Simulation summary

Task: estimate the GFN1-xTB (tight binding) result for Bi3Te2Se in P3m1, trigonal.
Answer: volume 29.5 Å3/atom

Q: What does PET-MAD-S 1.6 (machine-learned potential) give for Hf2TiNbN4 in Imma (Imma order with 62% unlike pairs)?
A: The volume is 10.9 Å3/atom.

Q: What does SevenNet-l3i5 (machine-learned potential) give for AlGdO3 in C2/m, monoclinic?
A: The volume is 12.4 Å3/atom.
As measured, AlGdO3 (Pnma) has a volume of 10.38 Å³/atom (295 K, diffraction).

Q: What does DFT-LDA give for B2 RuTi in Pm-3m?
A: The volume is 13.8 Å3/atom.
As measured, it has a volume of 14.47 Å³/atom (diffraction).

Q: What does PET-MAD-S 1.6 (machine-learned potential) give for MoTaN in P4/nmm, tetragonal (+1.6% uniaxial strain along [100])?
A: The volume is 12.5 Å3/atom.
Measurements on unstrained MoTaN (P4/nmm) find a volume of 12.34 Å³/atom (diffraction).

Q: What does PBE+rVV10L give for Bi2SbSe3 in P3m1, trigonal?
A: The volume is 29.4 Å3/atom.

Task: estimate the PET-OMat-S (machine-learned potential) result for C5Si in P3m1, trigonal (+1.5% biaxial strain in the (0001) plane).
Answer: volume 7.5 Å3/atom

Q: What does MACE-MPA-0 (machine-learned potential) give for CuTi in P63/mmc, hexagonal?
A: The volume is 16.7 Å3/atom.
Experiment gives CuTi (P4/mmm) a volume of 14.08 Å³/atom (diffraction).

Q: What does DFT (PBEsol) give for ordered CuS0.5Se0.5 in P3m1, trigonal (at 5 GPa)?
A: The volume is 17.0 Å3/atom.

Task: estimate the MACE-MPA-0 (machine-learned potential) result for ordered PdGe0.5Si0.5 in Pmn21, orthorhombic.
Answer: volume 15.5 Å3/atom

Q: What does DFT (PBEsol) give for SnZrS4 in P-4m2, tetragonal?
A: The volume is 21.3 Å3/atom.

Q: What does DFT (r2SCAN) give for Ti2SnSiO8 in Pmmm (at 8 GPa)?
A: The volume is 10.0 Å3/atom.

Task: estimate the DFT (r2SCAN) result for Al4NPSb2 in R3m, rhombohedral (at 2 GPa).
Answer: volume 21.4 Å3/atom

Q: What does EAM (force field) give for L12 Pd3Co?
A: The volume is 14.0 Å3/atom.

Q: What does rigid-ion Morse (force field) give for ordered Sn0.25Si0.75O2 in Pmm2, orthorhombic (+1% uniaxial strain along [001])?
A: The volume is 9.3 Å3/atom.

Task: estimate the DFT (PBEsol) result for GeSiO4 in P2.
Answer: volume 13.2 Å3/atom